Computed values

GGA-PBEsol run on tetragonal AcBeSi (I41md) finished: calculated E_g = 0.00 eV
HSE run on sulvanite-type Cu3TaSe4 finished: calculated E_g = 2.43 eV; vs lab value: band gap 2.36 eV (powder, optical measurement)
HSE run on Pb2Ti7SnO20 (P2/c) finished: calculated E_g = 3.44 eV
r²SCAN run on wakefieldite (YVO4) finished: calculated E_g = 3.34 eV; vs lab value: band gap 3.7 eV (phosphor host, Eu activated)
r2SCAN+rVV10 run on cubic LuPdTe (F-43m) finished: calculated E_g = 0.00 eV
r²SCAN run on rhombohedral Ag3Bi5I12 (R3), no spin finished: calculated E_g = 1.77 eV
HSE run on NaLaSiSe4 (Ama2) finished: calculated E_g = 2.79 eV
r²SCAN run on tetragonal Ta5Si3 finished: calculated E_g = 0.00 eV; vs lab value: band gap 0 eV (metallic, no gap)